{"compound": "LaMn3V4O12", "space_group": "Im-3", "method": "r2SCAN+U", "formation energy [eV per atom]": -2.57}
{"compound": "ilmenite-type MgMnO3", "observed": "ordered moment = 2.527 μB (for Mn, 3 K, powder neutron diffraction)", "method": "r2SCAN+U", "largest atomic moment [μB]": 2.64, "magnetisation [T]": 0.72, "lead of parallel spins over the best other order [meV per magnetic atom]": 2}
{"compound": "YTi2Fe9", "space_group": "R-3m", "method": "r²SCAN", "density [g/cm³]": 6.83, "energy above competing phases [meV/atom]": 4, "cohesive energy [eV/atom]": 4.73, "states at Fermi level [per eV per atom]": 0.41}
{"compound": "Sc3InO2(012)", "space_group": "Pmmn", "method": "r²SCAN", "work function [eV]": 3.70}
{"compound": "LiNiSnO4", "space_group": "Imma", "method": "HSE06", "theoretical band gap [eV]": 2.21}
{"compound": "HfGeSe3", "space_group": "Pnma", "method": "DD-r2SCANH with spin-orbit coupling", "theoretical band gap [eV]": 1.50}
{"compound": "Hf3Nb2Ga3", "space_group": "P63/mcm", "system": "(11-22) surface", "method": "r²SCAN", "work function [eV]": 3.95}
{"compound": "BeZnSi2As4", "space_group": "I-4", "system": "Ga on Si's site", "method": "the study of a defect (r2SCAN, against HSE06's band edges)", "defect's formation energy in mid-gap, under the growth that favours it [eV]": -0.23, "defect's formation energy in mid-gap on its cheapest site, under the growth that favours it [eV]": -0.23}
{"compound": "half-Heusler LiMgSb", "method": "r²SCAN", "density [g/cm³]": 3.48, "energy above competing phases [meV/atom]": -85, "cohesive energy [eV/atom]": 2.65}
{"compound": "Li6CaCl8", "space_group": "Fm-3m", "method": "r2SCAN+rVV10", "volume [Å³ per atom]": 18.6}
{"compound": "RbVN2(101)", "space_group": "I-42d", "method": "r2SCAN+rVV10", "remark": "may be polar", "surface energy [J/m²]": 1.36}
{"compound": "Pb16Zr12Ti3OsO48", "space_group": "P1", "method": "r²SCAN", "remark": "the magnetic order is undecided", "largest atomic moment [μB]": 0.92, "magnetisation [T]": 0.02, "lead of parallel spins over the best other order [meV per magnetic atom]": 0.0}
{"compound": "Sn3F8", "space_group": "P21/c", "method": "HSE06", "theoretical band gap [eV]": 4.50}
{"compound": "anti-K2NiF4-type Ca4Bi2O", "method": "r²SCAN", "shear modulus [GPa]": 34, "Young's modulus [GPa]": 83}
{"compound": "ScZr3N4", "space_group": "Pm-3m", "method": "r²SCAN", "net magnetic moment [μB per atom]": 0.00}
{"compound": "α-GaGeTe", "method": "HSE06", "theoretical least direct gap [eV]": 0.91}
{"compound": "Ba5Ga6O14(110)", "space_group": "Cmc2_1", "method": "r²SCAN", "surface energy [J/m²]": 0.79}
{"compound": "Ba3Mo2O9", "space_group": "R-3c", "method": "r2SCAN+U", "shear modulus [GPa]": 27, "Young's modulus [GPa]": 72}
{"compound": "Li5FePd6(001)", "space_group": "Immm", "method": "RPA, on RPBE's structures", "adsorption energy of H in the RPA [eV]": -0.47}
{"compound": "Lu7Bi8HfO32(112)", "space_group": "I4", "method": "r²SCAN", "surface energy [J/m²]": 1.14}
{"compound": "YSb3O9", "space_group": "P2_1/m", "method": "r²SCAN", "bulk modulus [GPa]": 155}
{"compound": "Ca5MnO6", "space_group": "C2/m", "method": "r2SCAN+U", "remark": "the magnetic order is undecided", "largest atomic moment [μB]": 4.36, "lead of parallel spins over the best other order [meV per magnetic atom]": 0.0}
{"compound": "MoZn", "space_group": "Fd-3m", "method": "r²SCAN", "formation energy [eV per atom]": 0.12}
{"compound": "Nb5V2(110)", "space_group": "I4/mmm", "method": "PBEsol", "surface energy [J/m²]": 2.31}
{"compound": "BaSiO3", "space_group": "P2_1/c", "method": "r2SCAN+rVV10", "elongation of the equilibrium shape": 1.1, "flatness of the equilibrium shape": 1.037, "share of the equilibrium shape on its main form of face [%]": 31, "mean surface energy of the equilibrium shape [J/m²]": 0.88, "formation energy of a 5 nm particle [eV per atom]": -3.159, "sphericity of the equilibrium shape": 0.91}
{"compound": "Mn2Sb3O6Cl", "space_group": "P2/c", "method": "r2SCAN+U+rVV10", "density [g/cm³]": 5.04, "energy above competing phases [meV/atom]": -9}
{"compound": "Cr3MnGa2", "space_group": "P4mm", "method": "r²SCAN", "volume [Å³ per atom]": 14.0}
{"compound": "Cs2NaAsBr6(111)", "space_group": "Fm-3m", "method": "HSE06, as a correction to r2SCAN+rVV10", "remark": "about 1.0 eV more on a face of like energy", "ionisation energy by HSE06 [eV]": 5.63, "electron affinity by HSE06 [eV]": 2.44}
{"compound": "PrAsO", "space_group": "Imm2", "method": "r²SCAN", "formation energy [eV per atom]": -2.40}
{"compound": "AcHgBi2", "space_group": "P4/nmm", "method": "r2SCAN+rVV10", "mean surface energy of the equilibrium shape [J/m²]": 0.59, "share of the equilibrium shape on its main form of face [%]": 35, "flatness of the equilibrium shape": 1, "elongation of the equilibrium shape": 1.11, "sphericity of the equilibrium shape": 0.95, "formation energy of a 5 nm particle [eV per atom]": -0.490}
{"compound": "chalcopyrite ZnGeP2", "system": "Sb(Ge)", "method": "the study of a defect (r2SCAN, along one configuration coordinate)", "width of the defect's emission band at half its height, at 300 K [eV]": 0.32, "defect's Huang-Rhys factor": 10.5}
{"compound": "Nb6Mo5Os", "space_group": "Immm", "system": "(123) surface", "method": "r²SCAN", "surface energy [J/m²]": 2.83}